DFT results

When the (100) tetragonal CdNa2SiSe4 surface (space group I-4, #82) (10.0 Å film) is calculated with HSEsol, the theoretical E_g (direct) is 2.878 eV. We ran DFT-HSE06 on the (100) surface of GaAlAsSb (space group Pmm2) (10.5 Å film) and found that its theoretical E_g (direct) is 1.406 eV. We ran DFT-r2SCAN on a thin (010)-oriented layer of Ga2HgSe2 (about 9 Å thick ({11-20} on the underlying hexagonal axes), with Te for the outermost Se) and found that its theoretical E_g (direct) is 0.789 eV. When bulk NbCuO3 (C2/m) is measured, the smallest direct gap is 2.09 eV (powder, diffuse reflectance). We ran HISS on the (010) triclinic NbCuO3 surface (space group P-1, #2) (9.0 Å film) and found that its theoretical E_g (direct) is 2.977 eV.